DFT results

At the GGA-PBE level, a (001)-oriented surface of iron monoboride (Pnma) (film thickness 4.0 Å) shows a WF of 4.77 eV. Experimentally, FeB (Pnma) has a work function of 3.6 eV. At the GGA-PBE level, a (110)-oriented surface of B2 ruthenium monoaluminide (film thickness 4.2 Å) shows a WF of 4.70 eV. According to r²SCAN, the (010) surface of TaWO4 (Cmmm) (10.6 Å film) has a WF of 4.55 eV. At the GGA-PBE level, the (100) surface of CoNiSi (Pnma) (9.8 Å film) shows a WF of 4.28 eV. At the r²SCAN level, a (10-10)-oriented surface of indium gallium nitride InGaN2 (R-3m) (film thickness 3.7 Å) shows a WF of 5.41 eV. At the r2SCAN+D3(BJ)-ATM level, a (100)-oriented surface of sodium tungsten molybdenum oxide Na3WMo2O6 (C2/m) (film thickness 5.1 Å) shows a WF of 2.04 eV. At the r²SCAN level, the (110) surface of IrCu (P4/mmm) (7.5 Å film) shows a WF of 5.18 eV. According to DFT-LDA, a sheet of Pt3Se4Te2 (P3m1) (2 monolayers) (remark: doubtful) has a WF of 5.04 eV. According to rev-vdW-DF2, a (110)-oriented surface of NaCl-type tin(II) selenide (film thickness 6.3 Å) (remark: doubtful) has a WF of 4.38 eV. Experiment gives SnSe (Pnma) a work function of 3.9 eV. According to GGA-PBE, a (11-20)-oriented surface of elemental bismuth-I (film thickness 11.5 Å) has a WF of 4.22 eV. When Bi (rhombohedral, R-3m) is measured, the work function is 4.34 eV. According to r²SCAN, the (001) surface of rock-salt TaC (Fm-3m) (13.3 Å film) has a WF of 3.51 eV. Measurements on it find a work function of 4.3 eV ((001) face, experiment quoted from Aizawa). At the GGA-PBE level, a (110)-oriented surface of L10-ordered MnGa (film thickness 11.3 Å) shows a WF of 4.51 eV.